crystal & space group & system & method & remark & result & measured \\
\hline
Bi4In2S9 & P-3c1, no. 165 & - & phonons at Γ and the response to a field (r²SCAN+rVV10) & - & static relative permittivity supplied to AMSET 37.3; effective polar-optical-phonon (POP) energy 32 meV & - \\
MgCdSeS & P3m1, no. 156 & - & derived from AMSET without the carriers' screening of phonons (r²SCAN's bands fitted to HSE06's, with spin-orbit coupling), and from the phonons' Boltzmann equation (r²SCAN+rVV10) & - & ZT_max (p-type, T = 900 K, κph scaled from 300 K) 0.201 & - \\
K2PbO2 & P-1 & - & DFT-HSE06 & - & calculated band gap 2.7 eV & - \\
Ti3TlC & Pm-3m, no. 221 & - & r²SCAN, for the best-conducting or the mean polarisation & above a zero of ε1 at 0.41 eV that is too damped to count & lowest plasmon resonance energy (max-conductivity or avg. polarization) 9.54 eV & - \\
Mg3CdTe4 & P-43m & - & DD-RSH-CAM with spin-orbit coupling & - & calculated band gap 3.1 eV & Mg3CdTe4 (alloy, F-43m): band gap = 2.8 eV (film) \\
Cu5GeP & P4/mmm, no. 123 & - & DFT-r2SCAN & - & cell volume per atom 13 Å3/atom & - \\
MgHg2CdS4 & I-42m, no. 121 & - & r²SCAN+rVV10 & - & cell volume per atom 25 Å3/atom & - \\
Ti4Ga5 & I4/mmm, no. 139 & - & DFT-r2SCAN & - & density 6.33 g cm⁻³; E_hull (compound itself excluded from the hull) 85 meV per atom; E_coh per atom 4.08 eV atom⁻¹; Fermi-level density of states 0.71 per eV per atom & - \\
Hf3CN2 & Immm, no. 71 & - & DFT-r2SCAN & - & density 13.40 g cm⁻³; E_hull (compound itself excluded from the hull) 1 meV per atom; E_coh per atom 7.79 eV atom⁻¹; Fermi-level density of states 0.25 per eV per atom & - \\
Sc5NbN6 & C2/m & - & DFT-HSE06 & - & calculated band gap 0.0 eV & - \\
TiAs & Fm-3m, no. 225 & - & DFT-r2SCAN & - & bulk modulus B 118 GPa & - \\
alpha-Cu3V2O8 & P-1 & - & r²SCAN+U & - & frequency of the highest optical mode at q = 0 neglecting LO–TO splitting 916 cm-1; relative contribution of the strongest band to the total infrared intensity 31 %; integrated intensity of the strongest infrared band 3302 km/mol per formula unit; ΣI_IR/V (all modes) 69.20 km/mol per Å³; strongest IR peak wavenumber 722 cm-1 & - \\
CrO(PO4) & Pnma, no. 62 & double counting: following, bands: r2scan, kelvin: 600, wavelength: 633 & r²SCAN+DMFT at 600 K with no U on the anions & - & reflectivity at 633 nm (DMFT) 15 %; α(633 nm) from DMFT 1.9 per μm; photon energy at α = 5 × 10⁴ cm⁻¹ for an insulator in DMFT 2.6 eV; DMFT solar absorptance of an insulating film 200 nm thick 42 % & - \\
triclinic CaGe2O5 & - & - & Boltzmann equation in r²SCAN & - & r2SCAN BTE coherent share of κ_lat at 300 K 6.93 %; κL,max/κL,min at 300 K (r2SCAN, BTE) 1.41; worst-direction phonon thermal conductivity kph at 300 K (Boltzmann transport, r2SCAN) 6.39 W/mK; average relative linewidth ⟨Γ/ω⟩ at 300 K from the r2SCAN phonon Boltzmann equation 1.69 %; isotropic average of the lattice thermal conductivity tensor at 300 K (Boltzmann transport, r2SCAN meta-GGA) 7.56 W/mK; direction-averaged κL (r2SCAN, 300 K, 20 nm grains) 3.63 W/mK & - \\
ThGeO4 & I41/a & - & DFT-r2SCAN & without LO-TO splitting & maximum zone-center phonon frequency (no LO-TO splitting) 774 cm-1 & - \\
Sc2GeSe & R-3m, no. 166 & - & r²SCAN+rVV10 & - & ΔHf -1.4 eV atom⁻¹ & - \\
CuCr2Se4 & Fd-3m, no. 227 & (210) surface plane & DFT-r2SCAN & - & surface energy γ 0.8 J/m² & - \\
BaV10O17 & C2/c, no. 15 & - & r²SCAN+U & - & shear modulus G 90 GPa; Young modulus 230 GPa & - \\
olivine MnFeSiO4 & - & - & r²SCAN+U & - & density 4.23 g cm⁻³; E_hull (compound itself excluded from the hull) -5 meV per atom & density = 4.249 g/cm³ (olivine, 298 K, X-ray diffraction) \\
BaGd2NiO5 & Immm, no. 71 & - & r²SCAN+U & - & fraction of the positive contribution to thermal expansion canceled by modes with negative Grüneisen parameters at 300 K (r2SCAN+U) 0.00 %; mean linear CTE at 300 K (r2SCAN+U, full QHA) 12.8 ppm/°C & - \\
NbNi4Au & F-43m, no. 216 & - & DFT-r2SCAN & - & density 11.64 g cm⁻³; E_hull (compound itself excluded from the hull) -33 meV per atom; Fermi-level density of states 0.60 per eV per atom & - \\
RbAlF4 & Pmmn, no. 59 & - & DFT-r2SCAN & - & bulk modulus B 50 GPa & - \\
MnFe5Al6 & Cmmm, no. 65 & - & DFT-r2SCAN & - & total magnetic moment per atom 0.0 μB/atom & - \\
lautite (CuAsS) & - & - & r²SCAN+rVV10 & - & current spin polarization P (majority minus minority) 0.00 %; Fermi velocity (RMS average) 2.24 10⁵ m/s; minimum plasma frequency over all directions 0.20 eV; minimum ρλ over the transport axes 595.2 10⁻¹⁶ Ω m²; a-axis plasma energy ħω_p 0.20 eV; Drude plasma frequency for E ∥ b 0.47 eV & - \\
CoSeCl & C2/m, no. 12 & gap: G0W0, wavelength: 193, thickness: 500 & r²SCAN+rVV10 with independent particles and G0W0's gap, at long wavelengths & - & independent-particle refractive index in the long-wavelength limit 3.14; long-wavelength birefringence in the independent-particle approximation 0.595 & - \\
RuIr3O8 & Immm, no. 71 & (010) surface plane & DFT-r2SCAN & - & workfunction 5.7 eV & - \\
SiP2O7 & P6_3/m, no. 176 & - & r²SCAN+rVV10 & - & ΔHf -2.5 eV atom⁻¹ & - \\
BaAu2Sn2 & P4/nmm, no. 129 & - & r²SCAN+rVV10 & - & ΔHf -0.7 eV atom⁻¹ & - \\
HfTi4Bi4 & I4/m & no spin & DFT-r2SCAN & - & density 9.32 g cm⁻³; E_coh per atom 4.02 eV atom⁻¹; Fermi-level density of states 1.138 per eV per atom & - \\
CaMgPt & Pnma, no. 62 & - & Ziman's formula (on r²SCAN's electron-phonon coupling, with PBEsol's spin-orbit correction) & - & relative increase in electron-phonon resistivity with temperature at 300 K in r²SCAN (spin-orbit correction included, if any) 0.360 % per K & - \\
Li8CeO6 & R-3, no. 148 & - & DFT-HSE06 & - & ΔHf -2.2 eV atom⁻¹ & - \\
AsSe2 & C2, no. 5 & - & r²SCAN+D4 & - & density 4.78 g cm⁻³; E_hull (compound itself excluded from the hull) 15 meV per atom & - \\